First-principles data

According to LDA, the (001) surface of rock-salt PbTe in Fm-3m (12.9 Å film) has a surface energy of 0.28 J m-2.
According to SevenNet-0+D3(BJ) (machine-learned potential), tetragonal PtRb3O2 in P42/mnm has an elastic stiffness constant C44 of 5.65 GPa, a Poisson's ratio (Voigt–Reuss–Hill average) of 0.350, a longitudinal wave speed cL in a polycrystal of 2.687 km/s, a transverse wave speed cT in a polycrystalline solid of 1.292 km/s and a Debye temperature from elastic constants of 148.2 K.
At the revPBE level, the (100) face of orthorhombic WTiO5 in Pmn21 (3.8 Å slab) shows an ionization potential (IP) of 6.68 eV.
According to GGA-PBEsol, the (11-20) face of rhombohedral Cu3Ni in R-3m (7.5 Å slab) has a workfunction of 4.46 eV.
According to PET-OMat-S (machine-learned potential), a europium atom occupying a lanthanum lattice site in trigonal lanthanum oxyselenide in P-3m1 (substituted fraction x = 1/12) has a substitutional energy of 1.28 eV.
At the r²SCAN level, the (110) surface of RhTaO4 in I41md (4.7 Å film) shows an electron affinity of 6.24 eV.
According to GGA-PBE, tetragonal strontium titanium oxide in P4mm (remark: doubtful) has a unit-cell parameter c of 3.983 Å.
At the SevenNet-l3i5 (machine-learned potential) level, cubic perovskite sodium tantalum oxide shows a volume per atom of 12.6 Å³/atom. When NaTaO3 (Pm-3m) is measured, the volume is 12.15 Å³/atom (diffraction).